wurtzite-derived zinc silicon nitride, uniaxial strain ε = +1.5% along [100]
functional: HSE06@PBE
calculated bandgap energy: 4.8 eV

Ga2PSb (R3m)
functional: r2SCAN+rVV10
calculated bandgap energy: 0.0 eV

AlPt8Sc2Sb (R3m, rhombohedral), pressure: 3 GPa
functional: GGA-PBEsol
calculated bandgap energy: 0.0 eV

Ge3N4 (germanium(IV) nitride) (I-43d, cubic)
functional: r2SCAN+D3(BJ)
calculated bandgap energy: 2.1 eV

ordered ZnSe0.5S0.25Te0.25 (Pm, monoclinic)
functional: PBE+D4
calculated bandgap energy: 0.8 eV

ordered Ga0.5Al0.5N (Pm, monoclinic), ε_biax = +1.2% in the (010) plane
functional: HSE06@PBE
calculated bandgap energy: 4.1 eV

ordered Ge0.5Sn0.5O (P4/nmm, tetragonal)
functional: GGA-PBEsol
calculated bandgap energy: 0.4 eV

Mo3S4Te2, sheet, -0.8% uniaxial strain along a shortest lattice vector
functional: GLLB-SC
calculated bandgap energy: 2.2 eV

GeSc2Se4, sheet
functional: HSE
calculated bandgap energy: 0.5 eV

AlGa5N6 (Cm, monoclinic), ε_biax = +3% in the (100) plane
functional: PBEsol+D3(BJ)
calculated bandgap energy: 1.6 eV

lanarkite-type dilead molybdate, uniaxial strain ε = +1% along [100]
functional: HSE06@PBE
calculated bandgap energy: 3.9 eV
measured: unstrained Pb2MoO5 (C2/m): band gap 4.25 eV (single crystal, optical absorption edge)

CaI2 (Pnnm)
functional: GGA-PBEsol
calculated bandgap energy: 3.3 eV
measured: CaI2 (P-3m1): band gap 6.0 eV

HfSiO4 (hafnium orthosilicate) (R-3m, rhombohedral)
functional: r²SCAN
calculated bandgap energy: 5.3 eV
measured: HfSiO4 (amorphous): band gap 6.0 eV

AgNa3S2 (Ibam, orthorhombic), ε_biax = +1% in the (001) plane
functional: HSE06@PBE
calculated bandgap energy: 3.3 eV

ordered In0.5Ga0.5N (Cm, monoclinic), shear strain of +1.8% between the [100] and [010] directions
functional: PBE0@PBE
calculated bandgap energy: 2.1 eV
measured: In0.5Ga0.5N (alloy, wurtzite, P63mc): band gap 1.75 eV (film, 295 K, optical absorption)

SnO (stannous oxide), two-dimensional crystal
functional: HSE06@PBE
calculated bandgap energy: 3.3 eV

AlBPSb (R3m, rhombohedral), in the GaBPSb lattice
functional: DFT-LDA
calculated bandgap energy: 0.7 eV

GeSi4C5 (P3m1)
functional: HSE06@PBE
calculated bandgap energy: 2.7 eV

RhLaAs (I4_1md, tetragonal), +3% axial strain along [110] at fixed cross-section
functional: r²SCAN
calculated bandgap energy: 0.0 eV

ordered Cd0.5Zn0.5Te (R3m, rhombohedral)
functional: HSE06+D3(BJ)
calculated bandgap energy: 1.5 eV

AlCuCoHf (Pmm2, orthorhombic)
functional: r²SCAN
calculated bandgap energy: 0.0 eV

SnMnCu2 (Cmcm, orthorhombic), ε_biax = -1.5% in the (100) plane
functional: GGA-PBEsol
calculated bandgap energy: 0.0 eV

ordered Al0.375Ga0.625N (Pmm2, orthorhombic)
functional: LAK
calculated bandgap energy: 2.3 eV

Ag2Ta (I4/mmm, tetragonal), pressure: 9 GPa
functional: optB88-vdW
calculated bandgap energy: 0.0 eV

Mg6SeTe5 (P3m1, trigonal), shear strain of +5.4% between the [1-100] and [0001] directions
functional: revPBE+D3(BJ)
calculated bandgap energy: 2.1 eV

Pb2BiTaO6 (Pmm2)
functional: r2SCANh
calculated bandgap energy: 2.2 eV

NiCo7Fe8 (P4/mmm, tetragonal)
functional: r2SCAN+rVV10
calculated bandgap energy: 0.0 eV

CaO2 (calcium peroxide) (I4/mmm, tetragonal), in the SrO2 lattice
functional: r²SCAN
calculated bandgap energy: 3.2 eV

ordered In0.5Ga0.5Se, two-dimensional crystal
functional: HSE03
calculated bandgap energy: 2.1 eV

Ti2Sc2O7 (C2/m, monoclinic)
functional: PBE0
calculated bandgap energy: 6.1 eV

CuKH2Te2 (Pm, monoclinic), in the KNaH2Te2 lattice
functional: r2SCANh
calculated bandgap energy: 2.0 eV

Na2O (disodium oxide) (Pn-3m, cubic)
functional: PBEsol0
calculated bandgap energy: 2.5 eV